Task: estimate the r2SCAN0 result for PbCN$_{2}$ in P6$_{3}$/mmc.
Answer: calculated lowest direct band-gap energy E$_{dir}$ 3.810 eV

Q: What does DFT (PBEsol) give for As in Pm-3m?
A: The cell volume per atom is 19.6 Å³/atom.
When As (R-3m) is measured, the volume is 21.33 Å³/atom (78 K, diffraction).

Q: What does optB88-vdW give for Al2GeSe in I-42d (-2.4% biaxial strain in the (001) plane, other dimensions held)?
A: The m$_{e}$* is 0.35 mₑ.

Q: What does DFT (r2SCAN) give for ScVTa$_{2}$O$_{8}$ in P2 (+1.5% biaxial strain parallel to (001))?
A: The cell volume per atom is 11.5 Å³/atom.